Computed values

Task: estimate the AK13 result for BaSnO3 (space group C2/m).
Answer: computed energy band gap 3.58 eV
In the lab, BaSnO3 (perovskite, Pm-3m) shows a band gap of 3.1 eV.

Task: estimate the GGA-PBEsol result for Ag4InBi3Sb4 (space group Pm).
Answer: average nearest-neighbor distance at the 15-coordinate Bi site 3.470 angstrom

Task: estimate the HSE result for Ca3Al2As4 (space group C2/c) (+2.4% biaxial strain in the (010) plane).
Answer: average volume per atom 25.2 A^3/atom

Q: What does r²SCAN+D3(BJ) give for SnS2 (space group R-3m) (remark: without LO-TO splitting)?
A: The top zone-centre optical mode is 362 cm⁻¹.
As measured, SnS2 (P-3m1) has a highest zone-centre phonon of 339 cm⁻¹ (single crystal, room-temperature far-infrared reflectivity).

Task: estimate the CHGNet 0.3.0 (machine-learned potential) result for TeSnO4 (space group P2_13).
Answer: average volume per atom 17.0 A^3/atom

Q: What does rVV10 give for CrCu3 (space group Pm-3m) (remark: not the ground state)?
A: The B_0 is 124 GPa.

Task: estimate the HSEsol+SOC result for Cu3AsTe2Se2 (space group C2).
Answer: computed energy band gap 0.00 eV

Task: estimate the GGA-PBEsol result for ScCu4Au (space group F-43m) (on the lattice of ScNi4Au).
Answer: DOS near E_F (about ±0.2 eV) 0.558 states/eV per atom

Q: What does GGA-PBEsol give for KAsF4 (space group C2)?
A: The b is 4.566 angstrom, the unit cell dimension c is 6.237 angstrom, the mass per unit volume is 3.034 g/cm3 and the average distance from K to its 8 nearest neighbors is 2.835 angstrom.

Task: estimate the LDA result for TlIrS2 (space group R-3m).
Answer: ΔH_f -0.48 eV/atom

Task: estimate the MACE-MPA-0 (machine-learned potential) result for BaTiAs2O8 (space group C2/m).
Answer: ΔH_f -2.24 eV/atom

Q: What does HSE give for CsLiAg2Br4 (space group I222)?
A: The mass per unit volume is 4.089 g/cm3, the avg. NN distance r_NN is 2.670 angstrom, the cell length a is 7.137 angstrom, the b is 8.304 angstrom, the unit cell dimension c is 9.252 angstrom and the average distance from Ag to its 3 nearest neighbors is 2.703 angstrom.

Q: What does GGA-PBEsol give for In2Ga5As7 (space group R3m) (on the lattice of In2Ga5P7)?
A: The computed minimum direct band gap is 0.441 eV.

Task: estimate the HSE result for Cs3PS3 (space group R3m).
Answer: ΔH_f -1.01 eV/atom

Task: estimate the r²SCAN result for BaCa2I6 (space group P-31m).
Answer: average volume per atom 46.2 A^3/atom

Task: estimate the PET-OMAD-S+D3(BJ) (machine-learned potential) result for In3GaP3As (space group Pm) (-0.75% biaxial strain in the (001) plane).
Answer: lowest zone-center optical phonon frequency (negative if imaginary) 49.71 cm⁻¹

Q: What does HSE give for Co3Pt6Cu2Ni (space group C2/m)?
A: The average volume per atom is 13.9 A^3/atom.

Task: estimate the PET-OMat-S (machine-learned potential) result for Pd8NiPt (space group Cmmm).
Answer: arithmetic mean of the Voigt and Reuss shear moduli 46.27 GPa, VRH Young's modulus 127.1 GPa, maximum zone-centre vibrational frequency of the computational cell 211.4 cm⁻¹, enthalpy of mixing ΔH_mix from the I4/mmm end members Pd4Ni and Pd4Pt -0.425 meV per atom, VRH Poisson's ratio 0.373 and longitudinal sound speed in the polycrystalline material 4.315 km s⁻¹

Task: estimate the MACE-MPA-0 (machine-learned potential) result for Ga3AlSb2PN (space group Pm) (remark: doubtful: it relaxed to a cell whose proportions differ from the given one's by over 8%).
Answer: average volume per atom 21.2 A^3/atom

Task: estimate the MACE-MPA-0 (machine-learned potential) result for NbFeNiIn (space group Imm2).
Answer: average volume per atom 14.8 A^3/atom

Q: What does rev-vdW-DF2 give for Ti5WIn2 (space group I4/mmm)?
A: The average volume per atom is 17.5 A^3/atom.

Q: What does r²SCAN give for ScInW2N6 (space group Pm) (-3% biaxial strain in the (100) plane, other dimensions held)?
A: The lowest zone-center optical phonon frequency (negative if imaginary) is 54.10 cm⁻¹.

Task: estimate the r²SCAN+D3(BJ) result for TaWS4 (space group P-6m2).
Answer: DOS near E_F (about ±0.2 eV) 0.379 states/eV per atom

Task: estimate the r²SCAN result for ScPt2Al3 (space group P6/mmm) (on the lattice of YPt2Al3).
Answer: avg. NN distance r_NN 2.687 angstrom and average nearest-neighbor distance at the 18-coordinate Sc site 3.304 angstrom